Computed values

[DFT (PBE)] monoclinic TiSiC₂ [Cm, No. 8], C-site N (NC) (site 3 of 10), 1 in 20 (remark: doubtful): total spin moment per cell = 0.436 Bohr magnetons, maximum site-projected spin moment = 0.041 Bohr magnetons
[DFT (PBEsol)] rhombohedral ordered Ta₀.₈Nb₀.₂C [R3̄m, No. 166], neutral C monovacancy (VC) (site 3 of 3), 40-atom cell, from the pure elements: defect formation energy = 0.62 eV
[DFT (LDA)] petříčekite (copper diselenide), neutral H interstitial (Hᵢ), 24-atom cell: DOS within ~0.4 eV of EF = 0.411 states/eV per atom
[r²SCAN+SOC] (100)-oriented monoclinic W₂MoSi₆ surface [C2/m, No. 12], 7.8 Å film: workfunction = 4.58 eV
[DFT (PBEsol)] beta-silicon nitride, N-site C (CN) (site 2 of 2), 12.5% C: lattice parameter along the a axis = 7.653 angstrom, lattice parameter c = 2.949 angstrom, mean distance between the dopant and its 3 nearest neighbours = 1.799 angstrom, relative change in volume per atom = 2.654 %
[LDA+SOC] orthorhombic GeS [Pnma], sheet, 3 layers: theoretical direct gap Eg,dir = 1.305 eV; vs experiment: bulk GeS (Pnma): smallest direct gap 1.59 eV (single crystal, 295 K, photoreflectance)
[DFT (r2SCAN)] monoclinic Sc₃Ga₂AlN₆ [Cm, No. 8], neutral Sc monovacancy (VSc) (site 1 of 3), 36-atom cell, from the pure elements: defect formation energy = 9.46 eV
[revPBE+D3(BJ)] Sn2GeSi3N8 [Pm], neutral H interstitial, 28-atom cell, from the pure elements (remark: doubtful: it includes the strain energy of another functional's geometry): defect formation energy = 0.14 eV
[DFT (PBE)] rhombohedral YLuAl₂O₆ [R32, No. 155]: theoretical band gap = 5.27 eV
[DFT (LDA)] orthorhombic TiTaAl₄ [Amm2, No. 38], neutral Ta monovacancy (VTa), 36-atom cell, from the pure elements: defect formation energy = 1.11 eV
[PBE+D4] In3Ga2Al3N8 [P3m1], neutral Ga-on-In antisite (site 1 of 3), 48-atom cell, from the pure elements (remark: doubtful: it includes the strain energy of another functional's geometry): defect formation energy = -1.53 eV
[DFT (r2SCAN)] Fe2CoNi [Pmmm]: DOS within ~0.2 eV of EF = 0.795 states/eV per atom, average electron speed at the Fermi level = 3.591 10⁵ m/s, spin polarization ratio near the Fermi energy = -67.45 %, maximum site-projected spin moment = 2.805 Bohr magnetons
[DFT (PBE)] GaP (gallium phosphide), thin film exposing the (112̄0) face, about 8 Å thick: theoretical band gap = 1.74 eV
[DFT (PBE)] InSb (indium antimonide), neutral O interstitial (Oᵢ), 32-atom cell, Sb-rich (remark: doubtful: it includes the strain energy of another functional's geometry): defect formation energy = -0.32 eV
[DFT (PBEsol)] Cd₂SnO₄ (cadmium stannate), thin film exposing the (010) face, about 10 Å thick, with Zn for the outermost Cd: mean nearest-neighbour distance = 2.039 angstrom, vertical height h between the lowest and highest atoms = 8.109 angstrom, shortest interatomic distance between a substituted site and the remainder of the film = 1.910 angstrom
[DFT (PBEsol)] orthorhombic La₃Ag₄Sn₄ [Immm, No. 71]: DOS within ~0.4 eV of EF = 0.303 states/eV per atom